TiHfCN [P4/mmm]; r2SCAN meta-GGA; atomic volume 11.1 Å^3/atom
Ag [C2/m]; DFT (PBEsol); atomic volume 16.6 Å^3/atom; vs experimental value: Ag (Fm-3m): volume = 17.05 Å³/atom (293 K, diffraction)
rutile GeO2 [P42/mnm]; PET-OMAD-S (machine-learned potential); atomic volume 9.4 Å^3/atom; vs experimental value: volume = 9.22 Å³/atom (diffraction)
Li3PSe2S2 [Fmm2], (1,1) superlattice; PET-OMAD-S (machine-learned potential); atomic volume 20.7 Å^3/atom
ordered In0.5Al0.25Ga0.25As [Pm], (1,1) superlattice; r2SCAN meta-GGA; atomic volume 25.5 Å^3/atom
GaAlNAs [P3m1]; PET-OMat-S (machine-learned potential); atomic volume 17.0 Å^3/atom
HfGeSi4C6 [P3m1], (2,2) superlattice; DFT (PBEsol); atomic volume 11.5 Å^3/atom
RuPtNi2Si2Ge2 [Pm], (1,1) superlattice; revPBE (remark: doubtful: it relaxed to a cell whose proportions differ from the given one's by over 8%); atomic volume 14.5 Å^3/atom
ordered Ga0.5Al0.5Bi [P3m1]; DFT (PBEsol); atomic volume 31.8 Å^3/atom
ordered W0.5Mo0.5Co3 [P-6m2]; SevenNet-0 (machine-learned potential); atomic volume 11.6 Å^3/atom
CuAu-ordered Al0.5Ga0.5As; DFT (PBEsol); atomic volume 22.8 Å^3/atom
ordered BaTe0.5Se0.5 [P4/mmm], (3,3) superlattice; DFT (PBEsol); atomic volume 39.0 Å^3/atom
TaN [I41md]; DFT (PBEsol); atomic volume 10.6 Å^3/atom; vs experimental value: TaN (P6/mmm): volume = 11.31 Å³/atom (diffraction)
Ca3La3Pb2 [R-3m], (2,2) superlattice; r2SCAN meta-GGA; atomic volume 32.6 Å^3/atom
CeYCu4Si2Ge2 [P4mm], (1,1) superlattice; DFT (PBE); atomic volume 16.7 Å^3/atom
Ru2ZnSn [P4/mmm]; PET-OMat-S (machine-learned potential); atomic volume 15.3 Å^3/atom